Computed values

At the r²SCAN level, C1 Pr1 Rh3 (Pm-3m) shows a volume of 15.0 Å³/atom.

According to r2SCAN+rVV10, Cs2Hg3Br8 (Cm) has a volume of 36.6 Å³/atom.

According to r2SCAN+rVV10, C4H12N18O4Zn (P21/c) has a volume of 9.0 Å³/atom. In the lab, C4H12N18O4Zn (P21/c) shows a volume of 9.57 Å³/atom (293 K, diffraction).

At the r²SCAN level, Mg1 Mn1 Pd6 (I4mm) shows a volume of 15.1 Å³/atom.